DFT results

| Compound | Symmetry | System | Functional | Remark | Result | observed |
|---|---|---|---|---|---|---|
| TiIrO4 | Cmmm | (010) surface, 9.7 Å film | DFT-PBEsol | - | avg. NN distance rNN 1.925 Å; slab thickness between the outermost nuclei 8.927 Å; minimum interatomic distance 1.813 Å | - |
| ZrTa5Au2 | P-4m2 | - | EAM (force field) | - | GH 49.13 GPa; E_Hill 134.4 GPa; maximum phonon frequency at Γ (simulation cell) 252.6 cm⁻¹; energy of mixing ΔE_mix (reference states: Zr3Au and Ta3Au, both in space group Pm-3n) -38.16 meV/atom | - |
| rocksalt HfN | Fm-3m | S on the N site, 1 in 16 | DFT (LDA) | doubtful: it includes the strain energy of another functional's geometry | ΔE_sub 3.24 eV | - |
| C54 TiGe2 | Fddd | - | DFT-r2SCAN | - | length of lattice vector a 5.030 Å; b 8.615 Å; c-axis lattice parameter 8.759 Å; D_calc 6.760 g/cm3; avg. NN distance rNN 2.623 Å; minimum interatomic distance 2.623 Å | a = 8.618, b = 5.037, c = 8.796 Å (powder XRD, on the paper's own axes), density = 6.69 g/cm³ (TiSi2 type, X-ray) |
| CrGeTe2 | - | (10-10) slab, about 11 Å thick (on the ordered crystal's own axes) | DFT-PBEsol | - | magnetic moment per atom 1.00 μB per atom | - |
| fcc Ag | - | (001) surface, 12.2 Å film | SCC-DFTB (tight binding) | - | γ_surf 1.21 J/m² | Ag (Fm-3m): mean surface energy = 1.13 J/m² (solid-vapor interface) |
| Zr2N | P42/mnm | (100) surface, 10.7 Å film | SevenNet-0 (machine-learned potential) | - | γ_surf 1.70 J/m² | - |
| Si2CGe | R3m | (11-20) surface, 6.7 Å film | PBE+D3(BJ) | doubtful: it includes the strain energy of another functional's geometry | γ_surf 0.85 J/m² | - |
| NbWO4 | P-421m | - | LAK | - | mean density of states in a window of roughly ±0.4 eV centred on EF 0.340 states/eV per atom | - |
| SnGe2Si7C2 | Cm | - | PBEsol+D3(BJ) | - | mean density of states in a window of roughly ±0.4 eV centred on EF 0.121 states/eV per atom | - |
| Ta2O5 | Cmmm | N substituting for O (site 1 of 3), 1 in 20 | HSE06@PBE | - | calculated energy of the lowest unoccupied state relative to the highest occupied state 2.101 eV; total spin moment per cell 1 μB; largest on-site spin moment 0.265 μB | - |
| rhombohedral Bi | - | (10-11) surface, 15.1 Å film | PBE+D4 | - | γ_surf 0.48 J/m² | Bi (phase not stated): mean surface energy = 0.55 J/m² (523 K, approximate value) |
| half-Heusler NiMnSb | - | (110) surface, 10.4 Å film | DFT-PBEsol | - | work function Φ 4.55 eV | - |
| InGaAl2N4 | P3m1 | Y on the In site, 1 in 4 | DFT-PBE | - | calculated max. energy gap near EF 1.417 eV; calculated energy of the lowest unoccupied state relative to the highest occupied state 1.417 eV | - |
| MnZn | Pm-3m | (110) surface, 8.5 Å film | DFT-PBE | not the ground state | work function Φ 4.59 eV | - |
| SnSi5C6 | P3m1 | neutral C vacancy (site 3 of 6), 48-atom cell | DFT-PBE | doubtful: the moment doesn't fit the electron count, so bands are partly filled on this k-mesh | total spin moment per cell 1.125 μB; largest on-site spin moment 0.188 μB | - |